vdW-DF2 gives SrSnSeO6 in P312 a K0 of 87 GPa.

TASK gives InAl2N3 in P3m1 a calculated lowest direct band-gap energy E_dir of 2.120 eV.

LDA predicts that PdNiIn2 in Fm-3m has a mean atomic volume of 16 Å3/atom.

r2SCAN predicts that Mn2FeIn in F-43m (remark: not the ground state) has a mean atomic volume of 16 Å3/atom.

PET-OMat-S (machine-learned potential) gives dimanganese arsenide (Mn2As) in P4/nmm (in the unit cell of Mn2Sb) (remark: without LO-TO splitting) a highest optical phonon frequency at Γ of 231 1/cm.

LDA predicts that W3Si4 in I4/mmm (+2.25% shear, axes [110] and [001]) has a density of electronic states g(E) within roughly 0.2 eV on either side of the Fermi level of 0.172 states/eV per atom.

PBE0 gives Cu2NiSiO4 in P2/m (+1.6% uniaxial strain along [001]) a lowest optical-branch frequency at the BZ center (negative for an imaginary mode) of 109.3 1/cm.

HSEsol gives ZrPt2 in Immm (in the unit cell of NbPt2) a calculated electronic band gap of 0.0 eV.

r2SCAN predicts that Ba3P2Se8 in R-3m has a reciprocal of the direction-averaged inverse hole effective mass of 0.572 m_0.

BLYP gives NiSn in P63/mmc a lowest optical-branch frequency at the BZ center (negative for an imaginary mode) of 119.9 1/cm.

HSE06 gives LiO in P-62m (at 9 GPa) a calculated lowest direct band-gap energy E_dir of 5.197 eV. Experiment gives LiO (P63/mmc) at ambient pressure an optical gap of 3.0 eV (powder, 295 K, UV/Vis diffuse reflectance).

SevenNet-0 (machine-learned potential) gives FePtRhGe in F-43m (remark: without LO-TO splitting) a highest optical phonon frequency at Γ of 184 1/cm.